crystal  space group  experiment  theory  atomic volume [Å³ per atom]
La5B2O2N4  C2/m  -  r²SCAN+rVV10  15.1
Li6BaCu3  P6/mmm  -  r2SCAN  21.7
MgZnSn  F-43m  -  PBE  22.5
Li2CaTiO4  I-42m  -  r2SCAN  11.1
Cs2TlSb3O6  C2  -  r²SCAN+rVV10  22.4
Li2BaPt3P3  P-6m2  -  PBEsol  16.9
GaAl2N3  P3m1  -  r2SCAN  10.7
Ba2ZrTe4  Pbam  -  r²SCAN+rVV10  37.8
ScBeSiAs  P4/nmm  -  r2SCAN  15.7
B2 NiGa  Pm-3m  volume 12.09 Å³/atom (diffraction)  PBEsol  11.9
SiNCl  Pmmn  -  r²SCAN+D4  16.0
Zr6AgBi2  P-62m  -  PBEsol  22.4
praseodymium oxytelluride (Pr2O2Te)  I4/mmm  volume 21.16 Å³/atom (diffraction)  r2SCAN  21.9
Ag7BiO8  Fm-3m  -  r2SCAN  13.1
Lu2ZrS  R-3m  -  r2SCAN  23.6
beryllium (Be)  Im-3m  Be (P63/mmc): volume 8.11 Å³/atom (diffraction)  r2SCAN  7.8
YScBrCl2  C2/m  -  r²SCAN+rVV10  26.9
rhombohedral bismuth ferrite  R3c  volume 12.48 Å³/atom (diffraction)  r²SCAN+U  12.5
BaUO2Br6  P21  -  r2SCAN  34.0
Al5AsO9  Cmc2_1  -  r2SCAN  11.4
tungsten trioxide (WO3)  P6mm  WO3 (P21/c): volume 13.24 Å³/atom (diffraction)  r2SCAN  15.2
PdSnTe  F-43m  -  r2SCAN  24.6
MgTe2O5  Pbcn  volume 14.44 Å³/atom (295 K, diffraction)  r2SCAN  14.6
LiPt2Ag2  R-3m  -  r2SCAN  15.3
LiNi2FeO4  Imma  -  r²SCAN+U  9.0
YBi2Te  Cmcm  -  rev-vdW-DF2  31.5
Li3Be2(N3)N2  Pc  -  r2SCAN  9.9
KNaLiP  P-3m1  -  r2SCAN  23.8
thallium metaphosphate (TlPO3)  P-42_1c  -  r²SCAN+rVV10  16.4
Hf3TcNi2Sb3  P3m1  -  r2SCAN  19.6
NaCdAs  Pnma  volume 22.71 Å³/atom (diffraction)  r²SCAN+rVV10  22.3
triiron aluminide (Fe3Al)  Fm-3m  -  r2SCAN  12.1